Simulation summary

We ran HSE06@PBE on ZnSiCl$_{6}$ (R-3, rhombohedral) and found that its calculated E$_{g}$ is 3.39 eV.
When the (110) surface of rutile magnesium fluoride (P4$_{2}$/mnm, tetragonal) (13.1 Å film) is calculated with PBE0, the calculated E$_{g}$ is 8.95 eV. Experiment gives bulk MgF2 (P42/mnm) a band gap of 12.4 eV (reflectance).
We ran BLYP on the (10-10) surface of Cu5Zn (P-3m1) (4.4 Å film) and found that its calculated E$_{g}$ is 0.00 eV.
We ran DFT (LDA) on anatase iridium dioxide (I4$_{1}$/amd, tetragonal) and found that its calculated E$_{g}$ is 0.00 eV. Experimentally, IrO2 (rutile, P42/mnm) has a band gap of 0 eV (metallic, no gap).